Calculated properties

Task: estimate the SCAN result for LaTiNO2 (I2_12_12_1).
Answer: electron effective mass 1.13 m_e

Task: estimate the PBEsol result for Ge5Si (Imm2) (under uniaxial strain of -2% in the [100] direction).
Answer: lowest optical phonon at the zone centre (negative if imaginary) 73.87 cm⁻¹

Task: estimate the PBE result for HfWCN (P3m1).
Answer: density of states within about 0.2 eV of the Fermi level 0.380 states/eV per atom and mean Fermi velocity 3.553 10⁵ m/s

Task: estimate the HSEsol result for w-BN (P6_3mc).
Answer: calculated band gap 6.44 eV
Experimentally, BN (phase not stated) has a band gap of 6.4 eV (300 K, indirect).

Q: What does PBE give for CoAg2Cu (P-6m2) (+1% biaxial strain in the (0001) plane)?
A: The volume is 15.0 Å³/atom.

Q: What does GFN1-xTB (tight binding) give for ZrSi5N8 (I-4)?
A: The electron effective mass is 4.13 m_e.

Q: What does TPSS give for tetragonal ZrAl3 (biaxially strained by +4.5% in the (001) plane)?
A: The density of states within about 0.2 eV of the Fermi level is 0.329 states/eV per atom.

Task: estimate the PBE+U result for Rb3K2Mn3O6 (I-42d).
Answer: largest spin moment on one atom 4.430 μB

Q: What does RPBE give for a sheet of Hf3Zr2S10 (+1% uniaxial strain along a shortest lattice vector) (remark: doubtful)?
A: The electron effective mass is 0.55 m_e.

Task: estimate the rev-vdW-DF2 result for SnWS4 (P3m1).
Answer: formation energy -0.49 eV/atom

Q: What does HSE06@PBE give for orthorhombic PbCl2?
A: The calculated band gap is 4.76 eV.
As measured, it has a band gap of 4.86 eV (orthorhombic, 5 K, from n=1 and n=2 excitons, assumed hydrogenic, exciton series).

Task: estimate the PBEsol result for BaCaZr2O6 (P4/mmm) (using the SrCaZr2O6 cell parameters) (remark: doubtful).
Answer: hole mass (harmonic mean over directions) 1.216 m_e

Q: What does LDA give for B1 YAs?
A: The volume is 23.1 Å³/atom.
Measurements on it find a volume of 24.21 Å³/atom (diffraction).

Q: What does SevenNet-0 (machine-learned potential) give for Ca2HfMnBi4 (P-4m2) (biaxially strained by +0.75% in the (001) plane)?
A: The energy relative to the unstrained cell is 0.618 meV/atom and the mean in-plane stress, positive in tension is 0.452 GPa.

Q: What does r²SCAN+D4 give for zinc-blende MgSe (F-43m)?
A: The energy relative to the P63mc structure is 0.15 meV/atom.

Task: estimate the r²SCAN result for TaWMo2Si8 (Pmmm) (biaxially strained by -0.75% in the (100) plane).
Answer: density of states within about 0.4 eV of the Fermi level 0.201 states/eV per atom, energy relative to the unstrained cell 2.031 meV/atom and mean in-plane stress, positive in tension -3.320 GPa

Task: estimate the PBE result for cubic PbHfO3 (Pm-3m).
Answer: Poisson's ratio (Hill average) 0.279, longitudinal speed of sound in a polycrystal 5.309 km/s, transverse speed of sound in a polycrystal 2.941 km/s and elastic Debye temperature 400.0 K

Task: estimate the WC result for LiVF3 (R-3) ((0001)-plane biaxial strain: +1%, cell clamped out of plane).
Answer: largest spin moment on one atom 2.296 μB

Task: estimate the PBE result for BaPbZr2O6 (Pm).
Answer: electron effective mass 0.71 m_e

Task: estimate the rSCAN result for In4BPAs4 (I4mm) (remark: doubtful).
Answer: density of states within about 0.2 eV of the Fermi level 0.364 states/eV per atom

Task: estimate the HSE06 result for MnSnTa2O8 (C2/m) (FM state).
Answer: magnetic moment 0.42 μB/atom

Task: estimate the PBE result for Ti3Nb2C2N3 (R3m).
Answer: formation energy -1.18 eV/atom

Task: estimate the r²SCAN+D3(BJ) result for Mo4SSe7 (Pm) (biaxially strained by +3% in the (001) plane).
Answer: hole mass (harmonic mean over directions) 0.743 m_e, energy relative to the unstrained cell 24.11 meV/atom and mean in-plane stress, positive in tension 6.292 GPa

Task: estimate the PBE result for Ni4Si3Ge (Pm) (-1.5% biaxial strain in the (001) plane).
Answer: longest distance from Si to its first shell of neighbours 2.710 Å and strain normal to the (001) plane 1.770 %